DFT results

compound & symmetry & case & method & remark & result & expt. \\
\hline
Ba3SeS2 & P-3m1 & - & HSE06 hybrid DFT & - & computed band gap 2.95 eV & - \\
MgSnN2 & Pna21 & - & HSE06 hybrid DFT & - & computed least direct gap 2.30 eV & MgSnN2 (alloy, Fm-3m): band gap 2.3 eV \\
PbHgZrS4 & I-4 & - & HSE06 hybrid DFT & - & net magnetic moment 0.00 μB/atom & - \\
Lu2O2Te & P-3m1 & - & r2SCAN meta-GGA & - & density 9.41 g/cm³ & - \\
AlCu & Pm-3m & - & r2SCAN meta-GGA & - & width of the hyperbolic range of photon energy 0.00 eV; chroma C* 2; lightness L* 91; redness a* -1; yellowness b* -1; least plasma energy over polarisations 7.34 eV & - \\
FeZr6Se2 & P-62m & - & r2SCAN meta-GGA & - & largest atomic moment 1.62 μB; magnetisation 0.07 T; size of the spin polarisation at Fermi level 31 %; lead of parallel spins over the best other order 15 meV per magnetic atom & - \\
1T-titanium ditelluride & - & - & r2SCAN meta-GGA & - & phonon-limited resistivity at 300 K along the best direction 62.66 μΩ cm; ratio of the highest to the lowest resistivity by direction 7.56; phonon-limited resistivity at 77 K by Ziman's formula in r2SCAN 15.27 μΩ cm; rise of the phonon-limited resistivity with temperature at 300 K in r2SCAN 0.354 % per K; Drude lifetime of the electrons at 300 K in r2SCAN 9.8 fs; plasma energy in r2SCAN 2.38 eV & - \\
SrPd2Al2 & I4/mmm & wavelength: 633, thickness: 10 & DFT (PBEsol) & - & yellowness b* 24; chroma C* 24; share of sunlight that a flat surface absorbs 25 %; transmittance of daylight through a film 10 nm thick 53 %; width of the hyperbolic range of photon energy 0.00 eV; contrast of the reflectance between polarisations at 633 nm 5 points & - \\
BiNa4H & Cmc2_1 & - & r2SCAN with independent particles and r2SCAN's gap, where absorption reaches 1 per μm & by direct transitions alone, 0.33 eV above the indirect gap & photon energy at which absorption reaches 1 per μm 1.47 eV & - \\
AgBiO2 & R-3m & - & r2SCAN meta-GGA & - & density 7.88 g/cm³; cohesive energy 3.47 eV/atom & - \\
Ru3VB8 & Pmm2 & - & r2SCAN meta-GGA & - & net magnetic moment 0.00 μB/atom & - \\
Al2CuSbTe2 & I-4m2 & - & r2SCAN meta-GGA & - & volume 28.1 Å³/atom & - \\
La2CaO3Te & C2/m & - & r2SCAN meta-GGA & - & hole mass in the heaviest direction 8.68 mₑ; holes' distance to the next band at their edge 0.15 eV; electrons' least distance to the next band, among the states near their edge 0.45 eV; holes' least distance to the next band, among the states near their edge 0.02 eV; distance from the electrons' edge to the other spin's 0.00 eV; distance from the holes' edge to the other spin's 0.00 eV & - \\
Mn3GeS4 & Pm-3m & - & HSE06 hybrid DFT & - & computed band gap 0.33 eV & - \\
bismuth niobate (BiNbO4) & P-1 & - & r2SCAN meta-GGA & - & electronic permittivity 5.74; lowest optical vibration 48 cm⁻¹; highest vibration at Γ, with the longitudinal shift 885 cm⁻¹; largest principal refractive index 2.46; largest principal Born charge of Nb 8.03 e & - \\
CaB4O7 & Pmn21 & - & r2SCAN meta-GGA & - & computed band gap 7.11 eV & - \\
Ni3Zr3Sb4 & I-43d & - & a learned potential, Reuss's bound at 300 K, on a structure that the potential relaxed and DFT didn't & - & Reuss bulk modulus at 300 K by a learned potential 128.6 GPa & - \\
platinum digermanide (PtGe2) & Pnnm & - & r2SCAN meta-GGA & - & formation energy -0.32 eV/atom & - \\
CuY2Si3 & P-6m2 & - & r2SCAN meta-GGA & - & formation energy -0.71 eV/atom & - \\
BiCuI & R-3m & - & r2SCAN+rVV10 & - & formation energy -0.07 eV/atom & - \\
Be2Ta2Ge & P4/mbm & element: Ge & a learned potential, harmonic, on a structure that the potential relaxed and DFT didn't & - & lowest optical phonon at Γ (negative if imaginary) by a learned potential -47 cm⁻¹; highest phonon at Γ without the LO shift by a learned potential 744 cm⁻¹; lowest phonon among the waves that double the cell (negative if imaginary) by a learned potential 37 cm⁻¹; most imaginary phonon (negative, or 0 if there is none) by a learned potential -47 cm⁻¹; top of the phonon spectrum by a learned potential 744 cm⁻¹ & - \\
LiNaCl2 & P4/mmm & - & r2SCAN meta-GGA & - & net magnetic moment 0.00 μB/atom & - \\
IrLi2Si & F-43m & - & r2SCAN meta-GGA & - & net magnetic moment 0.00 μB/atom & - \\
NbNaS6 & Cc & - & at 1550 nm, r2SCAN carried to HSE06's gap by Miller's rule & - & d for like polarisations at 1550 nm in the best direction 9.04 pm/V; powder's d at 1550 nm 5.70 pm/V; phase-matched d²/n³ at 1550 nm 2.90 pm²/V²; largest phase-matched effective d at 1550 nm 5.72 pm/V & - \\